Within DFT-PBEsol, RuRhCo in P3m1 is found to have a density of states within about 0.4 eV of the Fermi level of 1.292 states/eV per atom, a spin polarisation near the Fermi level of -8.18 % and a largest spin moment on one atom of 1.433 μB.
Ni substituting for Cu in CsNpCuS3 in Cmcm (1 in 6) was studied in PET-OMat-S (machine-learned potential), where its substitution energy equals 0.1 eV.
Within PBEsol+DMFT, trigonal Ti3Zr3GeSi2 in P31m, #157 is found to have a largest lasting moment of a d shell in the paramagnet of 0.141 μB and a largest instantaneous moment of a d shell of 1.633 μB.
Within r2SCAN+rVV10, the point defect Ga_W in hexagonal MoWSe4 in P-6m2, #187 (sublattice concentration 1/4) is found to have a lattice constant a of 3.363 Å, a lattice constant c of 12.93 Å, a mean distance from the doped site to its 6 nearest neighbours of 2.569 Å and a change in volume per atom of 2.055 %.
The (001) facet of orthorhombic CoHfSi2 in Cmcm, #63 (slab thickness = 13.6 Å) was studied in PET-OMat-S (machine-learned potential), where its surface energy equals 1.5 J/m2.
monoclinic W5Ta2Al in Pm, #6 was studied in MS1 (remark: doubtful: it includes the strain energy of another functional's geometry), where its energy of formation equals 0.0 eV/atom.
The (001) facet of orthorhombic Mo2WNb3 in Imma, #74 (slab thickness = 20.3 Å) was studied in SG4, where its density of states within about 0.2 eV of the Fermi level equals 0.756 states/eV per atom.
The (100) facet of monoclinic Al2GaN3 in C2/m, #12 (slab thickness = 12.3 Å) was studied in r2SCAN+D3(BJ), where its surface energy equals 1.6 J/m2.
Within DFT-HSE06, orthorhombic AuMgBaSiGe in C2221, #20 (remark: doubtful: it includes the strain energy of another functional's geometry) is found to have an energy of mixing from BaMgAuSi2 and BaMgAuGe2 in the I-4m2 structure of -1.732 meV/atom.
A neutral Y vacancy in Ca5Mg4Y in P4/mmm (40-atom cell, from the pure elements) was studied in DFT-r2SCAN (remark: doubtful), where its defect formation energy equals 1.0 eV.
The point defect Fe_Ga in tetragonal Ga2AuSe4 in P-42m, #111 (sublattice concentration 1/8) was studied in r2SCAN+rVV10, where its density of states within about 0.4 eV of the Fermi level equals 0.360 states/eV per atom.
The (001) surface of Ti2Cr2C3 in C2/m (9.6 Å film) was studied in DFT (LDA), where its density of states within about 0.2 eV of the Fermi level equals 0.953 states/eV per atom and its largest spin moment on one atom equals 0.000 μB.
Within DFT-HSE06, the (0001) surface of Pu2TaRh9 in P-3m1 (20.4 Å film) is found to have a density of states within about 0.2 eV of the Fermi level of 1.004 states/eV per atom.
Within DFT-r2SCAN, Ta substituting for Zr (next to 6 Cu and 6 P) in Zr3Fe2Cu2P4 in P-3m1 (1 in 9) is found to have a density of states within about 0.4 eV of the Fermi level of 0.456 states/eV per atom.
Within MGGAC, the point defect Ni_Ir in L10 IrV (sublattice concentration 1/16) is found to have a density of states within about 0.4 eV of the Fermi level of 0.984 states/eV per atom.
Within HSE12, the (11-20) facet of trigonal AlGa2Pt2 in P-3m1, #164 (slab thickness = 12.7 Å) is found to have a calculated band gap of 0.0 eV.
In the lab, BaIrO3 (Pm-3m) shows a volume of 13.79 Å³/atom (diffraction). hexagonal barium iridate in P63mc, #186 was studied in DFT-r2SCAN, where its volume equals 15 Å³/atom.
The neutral point defect Al_In in tetragonal AlInLi2Se4 in I-42m, #121 (40 atoms per supercell) was studied in DFT-r2SCAN, where its mean outward shift of the defect site's first shell of neighbours equals -0.187 Å and its largest shift of a host atom equals 0.187 Å.
Within DFT-HSE06, the point defect Se_N in cubic PbNiK2N6O12 in Fm-3, #202 (sublattice concentration 1/12) is found to have a calculated widest gap near the Fermi level of 2.273 eV, a calculated gap between filled and empty levels of 2.273 eV, a net spin moment of the cell of 3 μB and a largest spin moment on one atom of 1.650 μB.
Within DFT (LDA), the point defect Sn_Al in orthorhombic AlCu3Ni4 in Pmm2, #25 (sublattice concentration 1/4) is found to have a density of states within about 0.4 eV of the Fermi level of 0.828 states/eV per atom.
The neutral point defect v_Co (site 2 of 5) in trigonal Co3Nb in P3m1, #156 (36-atom host supercell, Co-rich regime) was studied in DFT-r2SCAN (remark: not the ground state; doubtful), where its defect formation energy equals 1.9 eV.
Within PET-MAD-S 1.6+D3(BJ) (machine-learned potential), tetragonal Al4GaN5 in I-4, #82 is found to have a lowest optical phonon at the zone centre (negative if imaginary) of 257.7 cm⁻¹.
The (100) surface of CaPdPtGe2 in P4/nmm (8.6 Å film) was studied in SG4, where its work function equals 4.0 eV.
Within MACE-MPA-0 (machine-learned potential), the point defect O_N in hexagonal GaInHf4N2 in P-6m2, #187 (sublattice concentration 1/8) is found to have a substitution energy of -1.1 eV.
Within r2SCAN-L, orthorhombic Al4Au2PtPdCa2 in Amm2, #38 is found to have an energy of formation of -0.8 eV/atom.
Within SevenNet-0 (machine-learned potential), tetragonal In7Pd2Sc in I4/mmm, #139 is found to have a volume of 23 Å³/atom.
Within DFT-HSE06, substitutional vanadium on the W site in trigonal MoWSe2Te2 in P-3m1, #164 (sublattice concentration 1/6) (remark: doubtful) is found to have a net spin moment of the cell of 0.500 μB and a largest spin moment on one atom of 0.973 μB.
The point defect Cd_Pd (site 3 of 3) in monoclinic Pd3Fe in C2/m, #12 (sublattice concentration 1/24) was studied in DFT-PBEsol (remark: doubtful: it relaxed to a cell whose proportions differ from the given one's by over 8%), where its density of states within about 0.4 eV of the Fermi level equals 0.865 states/eV per atom, its spin polarisation near the Fermi level equals -44.62 %, its net spin moment of the cell equals 32.73 μB and its largest spin moment on one atom equals 3.306 μB.
Within DFT-r2SCAN, a neutral Ni-on-Sb antisite (next to 3 Ni and 1 Sb) in Ni3AuSb8 in R-3 (48-atom cell) is found to have a mean outward shift of the defect site's first shell of neighbours of -0.070 Å and a largest shift of a host atom of 0.350 Å.
The neutral point defect v_Te (4-fold site) in orthorhombic Sc3Te4 in Pbam, #55 (28 atoms per supercell) was studied in DFT-HSE06, where its density of states within about 0.4 eV of the Fermi level equals 0.343 states/eV per atom.
The neutral point defect v_Ba in tetragonal In3Au4Ba2Sb in P-4m2, #115 (30 atoms per supercell) was studied in DFT-r2SCAN, where its density of states within about 0.4 eV of the Fermi level equals 0.464 states/eV per atom.
Within TASK, the point defect Sn_Al in trigonal Al2ZrSr3O9 in P-3m1, #164 (sublattice concentration 1/4) is found to have a density of states within about 0.4 eV of the Fermi level of 0.502 states/eV per atom.